DFT results

formula  symmetry  system  measured  functional  remark  result
Hf3Mo2Si4  P212121  (101) slab  -  r2SCAN meta-GGA  -  vacuum work function 4.0 eV
BeGeAs2  Pca21  hydrogen interstitial (H_i)  -  the study of a defect (r2SCAN, against HSE06's band edges)  -  formation energy of the defect with the Fermi level at mid-gap, under growth conditions that favour it 2.17 eV
WTeO6  R-3  -  -  r2SCAN+U+rVV10  -  formation enthalpy -1.6 eV atom⁻¹
Ag24RuSb7O32  C2  -  -  r2SCAN meta-GGA  the magnetic order is undecided  maximum magnetic moment on an individual atom 1.44 μ_B; spontaneous magnetization 0.04 T; FM stabilisation energy against the most favourable competing order 0.0 meV per magnetic atom
Ta3Pt3WSe6S8  P-3  -  -  r2SCAN meta-GGA  -  magnetization M 0.0 μB per atom
Nb2CrBC2  Cmcm  -  -  r2SCAN meta-GGA  -  formation enthalpy -0.6 eV atom⁻¹
CuAu-ordered copper indium ditelluride  P-4m2  -  CuInTe2 (I-42d): band gap = 0.95 eV  HSE06 hybrid DFT  -  calculated bandgap energy 0.9 eV
Zr32O9N27  R-3m  (0001) slab  -  r2SCAN meta-GGA  -  specific surface energy 0.1 J/m^2
Sc2AlSi2  P4/mbm  (110) surface  -  r2SCAN meta-GGA  -  specific surface energy 1.5 J/m^2
Li2SbF5  Cm  -  -  r2SCAN meta-GGA  -  density ρ 3.48 g/cm^3; decomposition energy (negative if stable) 24 meV atom⁻¹; cohesive energy (E_coh) 4.07 eV atom⁻¹
BaSrPd3P3  Immm  -  -  r2SCAN meta-GGA  -  magnetization M 0.0 μB per atom
TiSn7O16  C2  hydrogen interstitial (H_i)  -  a hydrogen-like model (on r2SCAN+rVV10's band mass)  a hydrogen-like estimate  interstitial H donor level below the CBM (HSE06) 0.02 eV; HSE06 energy separation between the deepest defect level and the nearest band edge 0.02 eV
ordered CsFeSn0.125Ge1.875O6  P1  -  -  r2SCAN+U  -  density ρ 4.03 g/cm^3; decomposition energy (negative if stable) 21 meV atom⁻¹
PtTe5  P2/m  (001) slab, alternative termination  -  r2SCAN+rVV10  -  specific surface energy 0.5 J/m^2
Sc2Os3Ga  P63/mmc  -  -  r2SCAN meta-GGA  the magnetic order is undecided  magnetization M 0.1 μB per atom
HfZn2Al  P4/mmm  (212) surface  -  r2SCAN meta-GGA  -  specific surface energy 2.0 J/m^2
HfFe2Co3  P-3m1  -  -  r2SCAN meta-GGA  -  maximum magnetic moment on an individual atom 3.15 μ_B; spontaneous magnetization 1.58 T; absolute spin polarisation at the Fermi level 17 %; FM stabilisation energy against the most favourable competing order 72 meV per magnetic atom
RbCu2Ga3O6  R-3m  -  -  r2SCAN, quasi-harmonic to first order  -  coefficient of linear thermal expansion parallel to c at 300 K from DFT with the r2SCAN functional 8.4 10⁻⁶/K
Hf3PdAl2  Fd-3m  -  -  r2SCAN meta-GGA  -  formation enthalpy -0.6 eV atom⁻¹
Na2HgCl4 (disodium tetrachloromercurate)  Fd-3m  -  -  r2SCAN+rVV10  -  formation enthalpy -1.6 eV atom⁻¹
CoNi4Zn4Ge2  Immm  -  -  DFT-LDA  -  density ρ 8.88 g/cm^3; decomposition energy (negative if stable) 52 meV atom⁻¹; total density of states (TDOS) at E_F 0.50 per eV per atom
Na3CuF6  Ia-3  -  -  r2SCAN+U  the magnetic order is undecided  magnetization M 0.1 μB per atom
CaCo2P2  I4/mmm  (001) surface  -  BEEF-vdW, on RPBE's structures  -  adsorption energy ΔE_H calculated with the BEEF-vdW functional -0.05 eV; adsorption energy ΔE_N calculated with the BEEF-vdW functional -0.93 eV; BEEF-vdW adsorption energy of H relative to that of N 0.89 eV
Nb2O5 (diniobium pentoxide)  I-4  -  Nb2O5 (phase not stated): formation enthalpy = -462.96 kcal/mol, or -2.868 eV/atom (298 K)  HSE06 hybrid DFT  -  formation enthalpy -2.7 eV atom⁻¹